Computed values

HfTi4N5 in Immm, orthorhombic, pressure: 8 GPa by RPBE → density of states within about 0.2 eV of the Fermi energy 0.403 states/eV per atom
Ir3Pt in Imm2, orthorhombic by PBEsol → density of states within about 0.2 eV of the Fermi energy 1.396 states/eV per atom, Fermi-surface average of v_F 3.521 10⁵ m/s
Ag in R-3m, rhombohedral, +3% strain applied along the [1-100] axis by r²SCAN → density of states within about 0.2 eV of the Fermi energy 0.268 states/eV per atom, Fermi-surface average of v_F 13.92 10⁵ m/s, uniaxial normal stress (compression negative) 2.220 GPa
SnSi3Ge4 in R3m, rhombohedral, ε_biax = -3.6% in the (10-10) plane, all other strains zero by LDA → density of states within about 0.2 eV of the Fermi energy 0.088 states/eV per atom, strain energy 36.38 meV atom⁻¹, average of the two in-plane principal stresses (tension taken as positive) -7.673 GPa
gamma-TiCu by PW91 → density of states within about 0.2 eV of the Fermi energy 0.598 states/eV per atom, Fermi-surface average of v_F 3.831 10⁵ m/s
TiNbO4 in Cmmm by PBE → density of states within about 0.2 eV of the Fermi energy 0.601 states/eV per atom, energy relative to the Pmn21 phase 1.19 meV atom⁻¹
BaSrHgSb2 in P3m1, trigonal by PBEsol (remark: doubtful) → density of states within about 0.2 eV of the Fermi energy 0.104 states/eV per atom
Ba2BiTaO6 in P4/mmm, tetragonal, pressure: 4 GPa by TPSS → density of states within about 0.2 eV of the Fermi energy 0.106 states/eV per atom
FeCoMnNi in Pmmm, orthorhombic, -1% strain applied along the [100] axis by revTPSS → density of states within about 0.2 eV of the Fermi energy 1.218 states/eV per atom, Fermi-surface average of v_F 2.804 10⁵ m/s, spin polarization near the Fermi level 29.66 %, highest spin moment of any atom 1.836 μB
BaTaO3 in Pm-3m, cubic, under biaxial strain of -1% in the (111) plane by r²SCAN → density of states within about 0.2 eV of the Fermi energy 0.229 states/eV per atom, strain energy 2.911 meV atom⁻¹, average of the two in-plane principal stresses (tension taken as positive) -3.187 GPa
TiVWGe6 in P2, monoclinic, uniaxial strain ∥ [010]: +2.4%, transverse dimensions constant by PBE → density of states within about 0.2 eV of the Fermi energy 0.495 states/eV per atom, strain energy 9.024 meV atom⁻¹, uniaxial normal stress (compression negative) 7.742 GPa
W5Mo2 in I4/mmm, tetragonal, under biaxial strain of -1.2% in the (001) plane by PBEsol → density of states within about 0.2 eV of the Fermi energy 0.503 states/eV per atom, strain energy 8.449 meV atom⁻¹, average of the two in-plane principal stresses (tension taken as positive) -7.217 GPa
Pd by PBE → density of states within about 0.2 eV of the Fermi energy 2.244 states/eV per atom, Fermi-surface average of v_F 2.795 10⁵ m/s, Voigt–Reuss–Hill shear modulus 43.27 GPa, Young's modulus E in the Hill approximation 119.7 GPa, second-order elastic constant C11 201.5 GPa, second-order elastic constant C12 154.1 GPa; vs measured: shear modulus = 43.6 GPa (fcc), Young's modulus = 112 GPa (in tension), C11 = 234.1 GPa (0 K, low-temperature limit), C12 = 176.1 GPa (fcc, 0 K)
B2 NiMn in Pm-3m by PW91 → density of states within about 0.2 eV of the Fermi energy 0.770 states/eV per atom, Fermi-surface average of v_F 3.223 10⁵ m/s, spin polarization near the Fermi level -62.83 %, highest spin moment of any atom 3.491 μB
Cd5Se2Te3 in C2/m, monoclinic by r²SCAN (remark: doubtful) → density of states within about 0.2 eV of the Fermi energy 0.215 states/eV per atom
Ni3In2Bi2 in C2/m, monoclinic, under biaxial strain of +4.5% in the (100) plane by PBEsol → density of states within about 0.2 eV of the Fermi energy 0.582 states/eV per atom, strain energy 25.38 meV atom⁻¹, average of the two in-plane principal stresses (tension taken as positive) 4.437 GPa
TiMoAl2 in P4/mmm, tetragonal by PW91 → density of states within about 0.2 eV of the Fermi energy 0.768 states/eV per atom
TaNbSiGe in Pmm2, orthorhombic, pressure: 6 GPa by LDA → density of states within about 0.2 eV of the Fermi energy 0.368 states/eV per atom
GaAs, atomically thin sheet by PBE (remark: doubtful) → density of states within about 0.2 eV of the Fermi energy 0.107 states/eV per atom
Nb4CN3 in P-3m1 by LDA → density of states within about 0.2 eV of the Fermi energy 0.301 states/eV per atom
NbTiN2 in P4/mmm, tetragonal, under biaxial strain of -2% in the (100) plane by PBEsol → density of states within about 0.2 eV of the Fermi energy 0.429 states/eV per atom, Fermi-surface average of v_F 8.134 10⁵ m/s, strain energy 16.41 meV atom⁻¹, average of the two in-plane principal stresses (tension taken as positive) -12.54 GPa
Pt3PdGe4 in Pm, monoclinic, +1% strain applied along the [010] axis by RPBE → density of states within about 0.2 eV of the Fermi energy 0.262 states/eV per atom
Li2Cd2NAs in R3m, rhombohedral, pressure: 5 GPa by PBE → density of states within about 0.2 eV of the Fermi energy 0.099 states/eV per atom
rock-salt ScN in Fm-3m, cubic by PBE → density of states within about 0.2 eV of the Fermi energy 0.022 states/eV per atom, Voigt–Reuss–Hill shear modulus 156.0 GPa, Young's modulus E in the Hill approximation 371.3 GPa, second-order elastic constant C11 389.4 GPa, second-order elastic constant C12 105.0 GPa, second-order elastic constant C44 165.9 GPa
Cr2FeRuN in P4/mmm, tetragonal, under biaxial strain of +1% in the (110) plane by PBEsol → density of states within about 0.2 eV of the Fermi energy 1.208 states/eV per atom, strain energy 3.957 meV atom⁻¹, average of the two in-plane principal stresses (tension taken as positive) 5.925 GPa
TaNbN2 in Imm2, orthorhombic, under biaxial strain of +2.4% in the (001) plane by PBE → density of states within about 0.2 eV of the Fermi energy 0.053 states/eV per atom, strain energy 27.68 meV atom⁻¹, average of the two in-plane principal stresses (tension taken as positive) 16.41 GPa
Ca3Zr3Sn2C2 in P-4m2 by AM05 → density of states within about 0.2 eV of the Fermi energy 0.501 states/eV per atom
InTaO2 in R-3m, at 15 GPa by PBEsol → density of states within about 0.2 eV of the Fermi energy 0.291 states/eV per atom
ThCr2Si2-type BaRu2As2 in I4/mmm, -1.5% biaxial strain in the (001) plane by PBE → density of states within about 0.2 eV of the Fermi energy 0.413 states/eV per atom, strain energy 5.037 meV atom⁻¹, average of the two in-plane principal stresses (tension taken as positive) -2.357 GPa
Sn2Si5Ge in P3m1, trigonal, -1% strain applied along the [11-20] axis by r²SCAN → density of states within about 0.2 eV of the Fermi energy 0.043 states/eV per atom, strain energy 1.012 meV atom⁻¹, uniaxial normal stress (compression negative) -1.274 GPa
BiAlPAs in Pmm2, orthorhombic by r²SCAN (remark: doubtful) → density of states within about 0.2 eV of the Fermi energy 0.145 states/eV per atom
CoCu2In in P2/m, monoclinic, constrained to the CoCu2Al lattice by revTPSS → density of states within about 0.2 eV of the Fermi energy 0.538 states/eV per atom, Fermi-surface average of v_F 4.111 10⁵ m/s, highest spin moment of any atom 0.002 μB